Calculated properties

[r²SCAN+rVV10] uranyl selenite (space group P21/m): mean atomic volume = 14.8 Å3/atom; vs observed: volume 15.22 Å³/atom (diffraction)
[r2SCAN meta-GGA] Cr3AlB4 (space group Pmmm): mean atomic volume = 8.7 Å3/atom; vs observed: volume 8.83 Å³/atom (diffraction)
[r²SCAN+rVV10] BaTh4N5 (space group P4/nmm): mean atomic volume = 18.1 Å3/atom
[r2SCAN meta-GGA] AgCuO2 (space group P63/mmc): mean atomic volume = 11.7 Å3/atom; vs observed: AgCuO2 (R-3m): volume 12.39 Å³/atom (diffraction)
[DFT-LDA] cubic lutetium digermanate: mean atomic volume = 10.4 Å3/atom; vs observed: Lu2Ge2O7 (P41212): volume 12.57 Å³/atom (diffraction)
[r2SCAN meta-GGA] Ra2Ba6Pt3P3 (space group R3): mean atomic volume = 33.5 Å3/atom
[r2SCAN meta-GGA] HgZr2TiS6 (space group R-3m): mean atomic volume = 24.4 Å3/atom
[r²SCANh] ZrIrCuSn (space group F-43m): mean atomic volume = 16.8 Å3/atom
[r2SCAN meta-GGA] CuZnS2 (space group P-4m2): mean atomic volume = 18.4 Å3/atom
[r2SCAN meta-GGA] AcRu2C2 (space group Fddd): mean atomic volume = 14.7 Å3/atom
[GGA-PBE] PdCdSb (space group F-43m): mean atomic volume = 22.5 Å3/atom
[r²SCAN+rVV10] lutetium orthoaluminate (space group R3c): mean atomic volume = 9.9 Å3/atom
[DFT-LDA] V3Cu11Sb2 (space group P4mm): mean atomic volume = 12.4 Å3/atom
[r²SCAN+rVV10] rubidium germanium trichloride (space group R3c): mean atomic volume = 29.6 Å3/atom; vs observed: RbGeCl3 (P21/m): volume 30.86 Å³/atom (diffraction)
[r²SCAN+D4] CdI (space group P21/m): mean atomic volume = 39.1 Å3/atom
[r²SCAN+rVV10] Na3ScBr6 (space group C2): mean atomic volume = 28.6 Å3/atom; vs observed: Na3ScBr6 (P-31c): volume 29.78 Å³/atom (diffraction)
[r2SCAN meta-GGA] ScGa7Al2O15 (space group R-3): mean atomic volume = 9.6 Å3/atom
[r2SCAN meta-GGA] SrNiSi (space group Pnma): mean atomic volume = 22.0 Å3/atom
[r²SCAN+rVV10] GdOBr (space group R-3m): mean atomic volume = 21.4 Å3/atom
[r²SCAN+rVV10] ZrGeTe (space group I4/mmm): mean atomic volume = 21.6 Å3/atom; vs observed: ZrGeTe (P4/nmm): volume 21.42 Å³/atom (diffraction)
[r2SCAN meta-GGA] ZnGaF5 (space group C2/c): mean atomic volume = 11.9 Å3/atom
[r2SCAN meta-GGA] Cs6LaSc(AsO4)4 (space group P2/c): mean atomic volume = 19.1 Å3/atom
[r2SCAN meta-GGA] marcasite-type FeP2 (space group Pnnm): mean atomic volume = 12.6 Å3/atom
[r2SCAN meta-GGA] Ni4CdAs2 (space group P42/mnm): mean atomic volume = 13.8 Å3/atom
[r2SCAN meta-GGA] UW2Si2C (space group P4/mmm): mean atomic volume = 15.5 Å3/atom
[BEEF-vdW] KNa2Sc2O4F (space group R-3m): mean atomic volume = 13.1 Å3/atom
[DFT-LDA] Er2NiBi2 (space group P-4m2): mean atomic volume = 24.0 Å3/atom
[r2SCAN meta-GGA] AcCuSe2 (space group P21/c): mean atomic volume = 26.3 Å3/atom
[r2SCAN meta-GGA] PbFCl-type yttrium oxide chloride: mean atomic volume = 16.9 Å3/atom; vs observed: volume 16.75 Å³/atom (diffraction)
[r²SCAN+D4] mercury dichloride (space group C2/m): mean atomic volume = 28.5 Å3/atom; vs observed: HgCl2 (Pnma): volume 27.37 Å³/atom (diffraction)
[r2SCAN meta-GGA] KNb2Se4 (space group Pmm2): mean atomic volume = 25.8 Å3/atom
[r²SCAN+rVV10] CaBe2Sb2 (space group P-3m1): mean atomic volume = 21.9 Å3/atom